{"compound": "GaGeSbTe4", "space_group": "I-4m2, no. 119", "method": "r2SCAN meta-GGA", "volume per atom [Å^3/atom]": 29.5}
{"compound": "rutile tin(IV) oxide", "system": "biaxially strained by -1% in the (001) plane", "method": "MACE-MPA-0 (machine-learned potential)", "volume per atom [Å^3/atom]": 12.4, "lab value": "unstrained SnO2 (P42/mnm): volume = 11.91 Å³/atom (diffraction)"}
{"compound": "Cs4SnPBr3", "space_group": "P-6m2", "method": "DFT (PBEsol)", "ΔE_f [eV/atom]": -1.15}
{"compound": "LiF", "space_group": "Fm-3m", "method": "PET-OMAD-S (machine-learned potential)", "volume per atom [Å^3/atom]": 8.0, "lab value": "volume = 8.17 Å³/atom (diffraction)"}
{"compound": "lithium calcium hexafluoroaluminate (LiCAF)", "system": "biaxially strained by +1.5% in the (0001) plane", "method": "DFT (PBEsol)", "strain-induced change in total energy [meV per atom]": 1.294, "direction-averaged in-plane stress σ_ip (positive for tension) [GPa]": 1.586}
{"compound": "V2NbSi6", "space_group": "C222, no. 21", "method": "MACE-MPA-0 (machine-learned potential)", "G_Hill [GPa]": 145.8, "aggregate Young's modulus Y (VRH) [GPa]": 354.1}
{"compound": "ZnCoFe2", "space_group": "P4/mmm, no. 123", "system": "in the unit cell of Fe2CoAl", "method": "PET-OMat-S (machine-learned potential)", "single-crystal elastic constant C44 [GPa]": 96.18, "Poisson's ratio from the Hill-averaged bulk and shear moduli": 0.337}
{"compound": "Nb2Hf3CN4", "space_group": "R-3m, no. 166", "system": "+5.4% shear, axes [1-100] and [0001]", "method": "r2SCAN meta-GGA", "density of states within about 0.2 eV of the Fermi energy [states/eV per atom]": 0.328}